Calculated properties

| Formula | Symmetry | System | Functional | Remark | Result | measured |
|---|---|---|---|---|---|---|
| rhombohedral CaGaBSnO6 | R3 | - | r2SCAN | - | density 4.631 g/cm³; mean distance to the nearest neighbour 1.695 Å; lattice constant a 5.108 Å; lattice constant c 15.96 Å; mean distance from B to its 3 nearest neighbours 1.401 Å; mean distance from Ga to its 3 nearest neighbours 1.754 Å | - |
| ZrPtSi2 | Cmcm | - | PBEsol | - | density of states within about 0.2 eV of the Fermi level 0.195 states/eV per atom; shear modulus (Hill average) 75.57 GPa; Young's modulus (Hill average) 197.4 GPa; Poisson's ratio (Hill average) 0.306; longitudinal speed of sound in a polycrystal 5.551 km/s; transverse speed of sound in a polycrystal 2.933 km/s | - |
| Ba2SrBr6 | P31m | - | HSE06 | - | calculated widest gap near the Fermi level 4.810 eV; calculated gap between filled and empty levels 4.810 eV | - |
| hexagonal La5Sn3Br | P63/mcm | neutral vacancy on the Br sublattice (V_Br), 36-site supercell, all Δμ = 0 relative to the elemental phases | r2SCAN+SOC | doubtful: it includes the strain energy of another functional's geometry | defect formation energy 3.69 eV | - |
| Y2OS2 | P21/c | Se substituting for S (5-fold site), 1 in 16 | HSE06 | - | calculated widest gap near the Fermi level 3.537 eV; calculated gap between filled and empty levels 3.537 eV | - |
| monoclinic In2Ga2ZnCuO8 | Pm | - | SCAN | - | largest spin moment on one atom 0.713 μB | - |
| monoclinic LiAuP2 | C2/m | Hg substituting for Au (Hg_Au), site fraction 1/12 | r2SCAN | - | lattice constant a 9.194 Å; lattice constant b 3.256 Å; lattice constant c 5.671 Å; mean distance from the doped site to its 2 nearest neighbours 2.452 Å; change in volume per atom -0.269 % | - |
| Pd2AgSn | Fm-3m | (110) surface, 6.8 Å film | PBEsol | - | surface energy 1.15 J/m2 | - |
| monoclinic gold (Au) | C2/m | (1 1 0) surface, d_slab = 9.9 Å | PET-OMat-S (machine-learned potential) | - | surface energy 0.60 J/m2 | Au (Fm-3m): mean surface energy 1.41 J/m² (near melting point) |
| (0 0 1) monoclinic Li2TeS3 surface | P21/c | d_slab = 7.7 Å | HSE06 | - | calculated band gap 2.04 eV | bulk Li2TeS3 (P21/c): band gap 1.95 eV (powder, diffuse reflectance) |
| K2Li2SnTe4 | - | (110) film, about 9 Å thick (on the ordered crystal's own axes), with Se for the outermost Te | N12-SX | - | electron affinity 3.49 eV | - |
| Fe5Co | P4/mmm | neutral Fe vacancy (site 1 of 3), 24-atom cell | SCAN+rVV10 | - | density of states within about 0.4 eV of the Fermi level 0.567 states/eV per atom; spin polarisation near the Fermi level -38.24 %; net spin moment of the cell 57.3 μB; largest spin moment on one atom 2.808 μB | - |